Q: What does MACE-MPA-0 (machine-learned potential) give for YScAl2N4 (C2/m) (remark: without LO-TO splitting)?
A: The highest-frequency Γ mode without LO–TO splitting is 653 cm⁻¹.

Task: estimate the hybrid DFT (HSE06) result for MgAg2SiTe4 (I-42m) (-2% biaxial strain in the (100) plane) (remark: without LO-TO splitting).
Answer: highest-frequency Γ mode without LO–TO splitting 364 cm⁻¹

Q: What does DFT (r2SCAN) give for NaIn2I3 (Immm) (-4.5% biaxial strain in the (010) plane) (remark: without LO-TO splitting)?
A: The highest-frequency Γ mode without LO–TO splitting is 169 cm⁻¹.

Task: estimate the PET-OMAD-S (machine-learned potential) result for orthorhombic Cu3Ge (+2% isotropic strain within the (010) plane) (remark: without LO-TO splitting).
Answer: highest-frequency Γ mode without LO–TO splitting 210 cm⁻¹

Q: What does DFT-PBEsol give for RuCoAl2 (#65) (remark: without LO-TO splitting)?
A: The highest-frequency Γ mode without LO–TO splitting is 412 cm⁻¹.

Q: What does DFT (LDA) give for SbTe2 (#12) (with the lattice vectors of AsTe2) (remark: without LO-TO splitting)?
A: The highest-frequency Γ mode without LO–TO splitting is 165 cm⁻¹.

Q: What does DFT (r2SCAN) give for BaHgSn (#187) (remark: without LO-TO splitting)?
A: The highest-frequency Γ mode without LO–TO splitting is 139 cm⁻¹.

Task: estimate the GFN1-xTB (tight binding) result for TiSe (#187) (remark: without LO-TO splitting).
Answer: highest-frequency Γ mode without LO–TO splitting 201 cm⁻¹

Q: What does DFT-PBEsol give for CdAl4N4Te (#160) (remark: without LO-TO splitting)?
A: The highest-frequency Γ mode without LO–TO splitting is 754 cm⁻¹.

Task: estimate the PET-OMat-S (machine-learned potential) result for FePt2Pd (#123) (remark: not the ground state; without LO-TO splitting).
Answer: highest-frequency Γ mode without LO–TO splitting 244 cm⁻¹

Task: estimate the N12 result for BeCdO2 (#31) (remark: without LO-TO splitting).
Answer: highest-frequency Γ mode without LO–TO splitting 842 cm⁻¹

Q: What does PET-OMat-S (machine-learned potential) give for Ir2PtNi (#119) (+1.5% isotropic strain within the (001) plane) (remark: without LO-TO splitting)?
A: The highest-frequency Γ mode without LO–TO splitting is 215 cm⁻¹.

Q: What does DFT-PBEsol give for ordered Hg0.75Zn0.25Se (#160) (remark: without LO-TO splitting)?
A: The highest-frequency Γ mode without LO–TO splitting is 213 cm⁻¹.

Q: What does DFT (r2SCAN) give for InAl4N2P3 (#160) (+3% isotropic strain within the (10-10) plane) (remark: without LO-TO splitting)?
A: The highest-frequency Γ mode without LO–TO splitting is 684 cm⁻¹.

Task: estimate the DFT (r2SCAN) result for Cd2Pt3Si (#166) (remark: without LO-TO splitting).
Answer: highest-frequency Γ mode without LO–TO splitting 328 cm⁻¹

Q: What does DFT-PBEsol give for GaAl2P3 (#44) (4 GPa) (remark: without LO-TO splitting)?
A: The highest-frequency Γ mode without LO–TO splitting is 466 cm⁻¹.

Q: What does DFT (LDA) give for Co2GaGe (#225) (+4.5% isotropic strain within the (001) plane) (remark: without LO-TO splitting)?
A: The highest-frequency Γ mode without LO–TO splitting is 230 cm⁻¹.

Q: What does DFT (r2SCAN) give for CdV2Te4 (#12) (with the lattice vectors of MgV2Te4) (remark: without LO-TO splitting)?
A: The highest-frequency Γ mode without LO–TO splitting is 250 cm⁻¹.

Task: estimate the DFT-PBEsol result for ordered Si0.5Ge0.5 (#4) (-3% axial strain along [100] at fixed cross-section) (remark: without LO-TO splitting).
Answer: highest-frequency Γ mode without LO–TO splitting 490 cm⁻¹
As measured, Si0.5Ge0.5 (diamond-type random alloy, Fd-3m) has a highest zone-centre phonon of 490 cm⁻¹ (film, 300 K, Raman scattering).

Q: What does HSE03 give for MgYAlPb2 (#156) (remark: without LO-TO splitting)?
A: The highest-frequency Γ mode without LO–TO splitting is 234 cm⁻¹.

Task: estimate the hybrid DFT (HSE06) result for MoIr5 (#65) (remark: without LO-TO splitting).
Answer: highest-frequency Γ mode without LO–TO splitting 239 cm⁻¹

Q: What does rVV10 give for TiPt2S2Se4 (#156) (with the lattice vectors of HfPt2S2Se4) (remark: without LO-TO splitting)?
A: The highest-frequency Γ mode without LO–TO splitting is 294 cm⁻¹.

Task: estimate the DFT-PBEsol result for In3GaP2Sb2 (#160) (+3.6% isotropic strain within the (0001) plane) (remark: without LO-TO splitting).
Answer: highest-frequency Γ mode without LO–TO splitting 326 cm⁻¹

Task: estimate the hybrid DFT (HSE06) result for SrCdBiF (P4/nmm) (+2% uniaxial strain along [110]) (remark: without LO-TO splitting).
Answer: highest-frequency Γ mode without LO–TO splitting 218 cm⁻¹